Computed values

Crystal & Space group & Case & Theory & Remark & Result & experiment \\
\hline
Al$_{2}$Ba$_{3}$Si$_{2}$H$_{2}$ & R$\bar{3}$m & - & r2SCAN+rVV10 & - & formation energy -0.51 eV/atom & - \\
NbNi2Si2 & I4/mmm & interstitial H & DFT (r2SCAN) & - & binding energy of one added H atom -0.86 eV; volume that one added H atom takes up 2.7 Å³; change of the cell's net moment with one H atom added 0.00 μB & - \\
Sn$_{2}$Ca$_{2}$Cs$_{5}$Cl$_{13}$(001) surface & I4mm & alternate slab termination & r2SCAN+rVV10 & - & surface energy 0.16 J/m2 & - \\
PrIr2P2 & P4/nmm & - & DFT (r2SCAN) & - & volume 16.7 Å³/atom & - \\
CoW$_{2}$B$_{2}$(211) surface & Immm & - & RPBE & - & adsorption energy of H by RPBE -0.61 eV; adsorption energy of S by RPBE -2.20 eV; adsorption energy of H less that of S by RPBE 1.59 eV & - \\
strontium thioaluminate (SrAl$_{2}$S$_{4}$) & P4/nbm & - & DFT (r2SCAN) & - & formation energy -1.69 eV/atom & - \\
Ag1 S8 Sm5 & I-4, tetragonal & - & DFT (r2SCAN) & - & density 6.07 g/cm³; energy above competing phases 20 meV/atom & - \\
OsReSi$_{3}$(103) surface & P$\bar{4}$c2 & - & DFT (r2SCAN) & - & surface energy 1.90 J/m2 & - \\
Be$_{3}$K$_{2}$Te$_{4}$ & C222 & - & r2SCAN+rVV10 & - & density 4.23 g/cm³; energy above competing phases 43 meV/atom; cohesive energy 3.30 eV/atom & - \\
NbPrBa$_{2}$O$_{6}$ & R$\bar{3}$ & - & DFT (r2SCAN) & 4f moments left out & magnetic moment 0.00 μB/atom & - \\
GaSb (dopant: Cd, doping density: 10^20.3/cm³, growth: 700 °C at anion share 0.8) & - & - & HSE (33% exact exchange) defect energies in mass action & - & log10 of the holes per cm³ 20.29; log10 of the solubility per cm³ 20.06; supersaturation 0.138 eV & - \\
TaS2 & P63/mmc & no spin & DFT (r2SCAN) & - & formation energy -1.19 eV/atom & TaS2 (P63/mmc): formation enthalpy = -354 kJ/mol (powder, Kubaschewski's thermochemical tables) \\
Tl$_{2}$Pt(331) surface & Fm$\bar{3}$m & - & r2SCAN+rVV10 & - & work function 4.11 eV & - \\
crystal of GaP with zinc doping of 10^17.1 per cm³, thermally annealed at 500 °C following 700 °C growth at anion share 0.55 under hydrogen at 10^−2 bar & - & - & our DFT code (r2SCAN) & - & log10 of the holes per cm³ 17.07; log10 of the solubility per cm³ 19.86; supersaturation -1.07 eV & - \\
BiPtBa$_{2}$(111) surface & Fm$\bar{3}$m & - & DFT (r2SCAN) & perhaps lowered by a distortion & surface energy 0.23 J/m2 & - \\
TiC on nitride planes Al·Al·Al·Al·Al·Al·Al·Al·Al·Al·Al·Al·Al on GaN at +0% strain, In in channel plane 2 & - & - & our DFT code (PBE) & planes in order from the GaN & sheet density 18.1 10¹²/cm²; mean barrier height 2.18 eV; least buckling of a nitride plane 0.58 Å; depth of the electron gas 3.85 Å; subband splitting 0.814 eV & - \\
gallium antimonate (GaSbO$_{4}$) & P$\bar{4}$2$_{1}$m & - & r2SCAN+rVV10 & - & calculated band gap 1.95 eV & - \\
SnS, doped with 10^18.75 cm⁻³ Tl, grown at 400 °C with anion share 1 & - & - & VASP (PBEsol with hybrid band edges) & - & log10 of the holes per cm³ 18.99; supersaturation -0.413 eV & - \\
BiCa$_{2}$I & C2/c & - & hybrid DFT (HSE06) & - & calculated least direct gap 1.56 eV & - \\
AgLi$_{3}$Te$_{2}$ & Pn$\bar{3}$m & - & DFT (r2SCAN) & - & density 4.49 g/cm³; energy above competing phases 9 meV/atom; cohesive energy 2.94 eV/atom & - \\
Se impurity in Al$_{45}$Ga$_{3}$N$_{48}$ & - & - & HSE (32% exact exchange) & - & energy over the unstrained binaries 2 meV per cation & - \\
lead dichloride (PbCl$_{2}$) & Fm$\bar{3}$m & - & r2SCAN, harmonic & - & lowest optical phonon at Γ (negative if imaginary) by r2SCAN 68 cm⁻¹; highest phonon at Γ without the LO shift by r2SCAN 178 cm⁻¹; lowest phonon among the waves that double the cell (negative if imaginary) by r2SCAN 27 cm⁻¹; most imaginary phonon (negative, or 0 if there is none) by r2SCAN 0 cm⁻¹; top of the phonon spectrum by r2SCAN 210 cm⁻¹; mean phonon frequency by r2SCAN 105 cm⁻¹ & - \\
solid solution of 40 mol% AlSb in GaSb, Ge-doped at a level of 10^18.6 cm⁻³, grown under hydrogen (10^−3 bar, 450 °C, anion share 0.5) and thermally annealed at 350 °C & - & - & VASP (PBEsol with hybrid band edges) & in holes, at the solubility limit & log10 of the doping limit per cm³ 19.06 & - \\
Al$_{8}$ZnAs$_{9}$(010) surface & Imm2 & - & DFT (r2SCAN) & - & work function 5.68 eV & - \\